PBEsol run on Cs2Y2S3Te in P3m1, -3% (0001) biaxial strain (remark: doubtful) finished: orientationally averaged electronic relative permittivity εr,∞ = 6.380, mean long-wavelength refractive index = 2.526
AK13 run on CsHO in Cmc21, -3% (001) biaxial strain finished: orientationally averaged electronic relative permittivity εr,∞ = 2.558, mean long-wavelength refractive index = 1.599
r2SCAN+D3(BJ) run on Cs2Cd2OSe2 in C2/m finished: orientationally averaged electronic relative permittivity εr,∞ = 4.612, mean long-wavelength refractive index = 2.148
PBEsol run on MgHgZnSSe2 in Cc (remark: doubtful) finished: orientationally averaged electronic relative permittivity εr,∞ = 7.279, mean long-wavelength refractive index = 2.698
r²SCAN run on Zn6S3TeSe2 in C2 finished: orientationally averaged electronic relative permittivity εr,∞ = 6.192, mean long-wavelength refractive index = 2.488
r2SCAN+D3(BJ)-ATM run on Sc2Se3 in P21/m finished: orientationally averaged electronic relative permittivity εr,∞ = 7.911, mean long-wavelength refractive index = 2.813
PBEsol run on CsGaSbH in P3m1 (remark: doubtful) finished: orientationally averaged electronic relative permittivity εr,∞ = 11.16, mean long-wavelength refractive index = 3.341
LDA run on SrSiAsP in I212121 (remark: doubtful) finished: orientationally averaged electronic relative permittivity εr,∞ = 10.54, mean long-wavelength refractive index = 3.247
AK13 run on Ba2CaV2O8 in R-3m finished: orientationally averaged electronic relative permittivity εr,∞ = 3.499, mean long-wavelength refractive index = 1.871, double refraction (ne − no) = 0.040
r2SCAN+D3(BJ)-ATM run on KBiSe2 in R3m, at 3 GPa finished: orientationally averaged electronic relative permittivity εr,∞ = 8.204, mean long-wavelength refractive index = 2.864
AK13 run on NbRuBi in F-43m finished: orientationally averaged electronic relative permittivity εr,∞ = 24.20, mean long-wavelength refractive index = 4.919, double refraction (ne − no) = 0.000
r2SCAN+D3(BJ)-ATM run on KAgTl2O2 in Cm (remark: doubtful) finished: orientationally averaged electronic relative permittivity εr,∞ = 7.085, mean long-wavelength refractive index = 2.662
r2SCAN+D3(BJ)-ATM run on BiSb3O2Se4 in Cm (remark: doubtful) finished: orientationally averaged electronic relative permittivity εr,∞ = 14.31, mean long-wavelength refractive index = 3.784
r2SCAN+D3(BJ)-ATM run on LaYPd2O5 in Pm finished: orientationally averaged electronic relative permittivity εr,∞ = 6.576, mean long-wavelength refractive index = 2.564
r²SCAN run on BaSrZr2O6 in I-42m finished: orientationally averaged electronic relative permittivity εr,∞ = 4.372, mean long-wavelength refractive index = 2.091, double refraction (ne − no) = 0.021
HLE16 run on beryllium selenide in P42/mnm finished: orientationally averaged electronic relative permittivity εr,∞ = 4.830, mean long-wavelength refractive index = 2.198, double refraction (ne − no) = -0.018; vs measured: BeSe (F-43m): electronic permittivity 6.1
r²SCAN run on Li2LaBiS4 in P2/m finished: orientationally averaged electronic relative permittivity εr,∞ = 6.764, mean long-wavelength refractive index = 2.601
r²SCAN run on Lu4N2TeSSe in Cm finished: orientationally averaged electronic relative permittivity εr,∞ = 6.904, mean long-wavelength refractive index = 2.627
PBEsol run on NaBC in P63/mmc (remark: doubtful) finished: orientationally averaged electronic relative permittivity εr,∞ = 8.777, mean long-wavelength refractive index = 2.963
PBEsol run on Na2Li2SrP2 in R-3m (remark: doubtful) finished: orientationally averaged electronic relative permittivity εr,∞ = 7.660, mean long-wavelength refractive index = 2.768
r²SCAN run on strontium scandate in Cmcm finished: orientationally averaged electronic relative permittivity εr,∞ = 4.203, mean long-wavelength refractive index = 2.050
EV93 run on KCdBiCl6 in P312 finished: orientationally averaged electronic relative permittivity εr,∞ = 2.941, mean long-wavelength refractive index = 1.715, double refraction (ne − no) = -0.139
PBEsol run on NaAsSe3 in C2/m (remark: doubtful) finished: orientationally averaged electronic relative permittivity εr,∞ = 14.25, mean long-wavelength refractive index = 3.775
EV93 run on CsAlTe2 in Ama2 finished: orientationally averaged electronic relative permittivity εr,∞ = 4.020, mean long-wavelength refractive index = 2.005